DFT results

[HSE] zincblende CdTe, silicon on the tellurium site, 1 in 16 (remark: doubtful: the k-mesh, or the interpolation on it, may be too coarse): theoretical widest gap near the Fermi level = 0.846 eV, net spin moment of the cell = 2 μB, largest spin moment on one atom = 0.286 μB; vs observed: undoped CdTe (F-43m): band gap 1.5 eV (bulk)
[GW (G0W0@r2SCAN)] orthorhombic MgGeN2 (Pna21): theoretical widest gap near the Fermi level = 4.399 eV, theoretical gap between filled and empty levels = 4.399 eV; vs observed: MgGeN2 (Pna21): band gap 4.28 eV (film, optical transmittance)